formula & space group & case & functional & remark & result & lab value \\
\hline
IrCoCuAl & F$\bar{4}$3m, cubic & - & HISS & - & min. optical phonon freq. at Γ (imag. as negative) 170.9 cm-1 & - \\
CsRb$_{2}$As & Fm$\bar{3}$m, cubic & - & PET-OMAD-S (machine-learned potential) & - & min. optical phonon freq. at Γ (imag. as negative) 51.73 cm-1 & - \\
Pb$_{3}$SnSe$_{4}$ & R$\bar{3}$m, rhombohedral & biaxially strained by -3% in the (0001) plane & CHGNet 0.3.0 (machine-learned potential) & - & average volume per atom 29 Å3/atom & - \\
Au2TiAl & P4/mmm & - & HISS & - & density of states N(E) averaged over approximately E$_{F}$ ± 0.2 eV 0.318 states/eV per atom; DOS spin polarization near E$_{F}$ 9.82 %; largest local magnetic moment (spin contribution) 1.081 μB & - \\
antiperovskite Mn$_{3}$PtN & Pm$\bar{3}$m, cubic & - & rVV10 & not the ground state & net magnetization 1.9 Bohr magnetons per atom & - \\
Rb$_{2}$Cs$_{2}$OBr$_{2}$ & I4/mmm, tetragonal & - & BLYP+D3 & - & average volume per atom 42 Å3/atom & - \\
MgPb$_{2}$SnSe$_{2}$S$_{2}$ & P2/m, monoclinic & - & PBEsol & - & elastic-constant Debye temperature T$_{D}$ 244.2 K & - \\
Tl$_{2}$LiAgThO$_{4}$ & Cm, monoclinic & - & r²SCAN & without LO-TO splitting & highest optical phonon frequency at Γ 669 cm-1 & - \\
MnNi$_{3}$Ga$_{2}$ & P$\bar{3}$m1, trigonal & - & HSE12 & - & calculated energy gap 0.0 eV & - \\
CaIr2SiGe & I4mm & +2% biaxial strain in the (100) plane, other dimensions held & PET-OMat-S (machine-learned potential) & - & min. optical phonon freq. at Γ (imag. as negative) 112.4 cm-1 & - \\
Sr$_{2}$Sc & R$\bar{3}$m, rhombohedral & - & PBEsol & - & average volume per atom 39 Å3/atom & - \\
Li$_{2}$BeGeSe$_{4}$ & I$\bar{4}$, tetragonal & - & PET-OMAD-S (machine-learned potential) & - & compression modulus 40 GPa & - \\
Ta$_{2}$V$_{2}$C$_{3}$ & R3m, rhombohedral & constrained to the Ta$_{2}$Nb$_{2}$C$_{3}$ lattice & optPBE-vdW & - & density of states N(E) averaged over approximately E$_{F}$ ± 0.2 eV 0.607 states/eV per atom & - \\
InAu2Sb & Pmmm & - & PBEsol & - & ΔH$_{f}$ -0.1 eV atom⁻¹ & - \\
LiRhAl2 & Fm-3m & - & r²SCAN & - & average volume per atom 13 Å3/atom & volume = 13.35 Å³/atom (diffraction) \\
Cd$_{2}$ZnSeTe$_{2}$ & Cmc2$_{1}$, orthorhombic & - & r²SCAN & - & ΔH$_{f}$ -0.6 eV atom⁻¹ & - \\
TiRuAl$_{4}$ & Cmmm, orthorhombic & - & PBEsol & - & average volume per atom 18 Å3/atom & - \\
CoNi$_{3}$ & R$\bar{3}$m, rhombohedral & biaxially strained by +0.8% in the (0001) plane & r²SCAN & without LO-TO splitting & highest optical phonon frequency at Γ 301 cm-1 & - \\
ordered Ga$_{0.75}$Al$_{0.25}$Sb & P$\bar{4}$3m, cubic & at a pressure of 2 GPa & PBEsol & - & average volume per atom 28 Å3/atom & - \\
CsZnSbBr$_{6}$ & P312, trigonal & - & PET-OMat-S (machine-learned potential) & - & c$_{44}$ 4.18 GPa; maximum zone-centre vibrational frequency of the computational cell 181.3 cm-1; Voigt-Reuss-Hill Poisson ratio ν$_{VRH}$ 0.330; longitudinal acoustic velocity (polycrystalline average) 2.221 km s⁻¹; aggregate shear-wave velocity V$_{S}$ 1.118 km s⁻¹; elastic-constant Debye temperature T$_{D}$ 108.6 K & - \\
In$_{6}$Te$_{3}$Se$_{2}$S & P1, triclinic & - & PBEsol+D3 & - & electron effective mass 0.18 m_0 & - \\
ordered Mg$_{0.5}$Zn$_{0.5}$S$_{0.75}$Se$_{0.25}$ & R3m, rhombohedral & constrained to the Cd$_{2}$Zn$_{2}$S$_{3}$Se lattice & B1WC & - & calculated energy gap 2.6 eV & - \\
MgAuZn$_{2}$Se$_{4}$ & I$\bar{4}$2m, tetragonal & +2.4% (001) biaxial strain, out-of-plane dimension fixed & r²SCAN & - & min. optical phonon freq. at Γ (imag. as negative) 36.10 cm-1 & - \\
ZrAlGa$_{2}$ & P4/mmm, tetragonal & - & r²SCAN & without LO-TO splitting & highest optical phonon frequency at Γ 295 cm-1 & - \\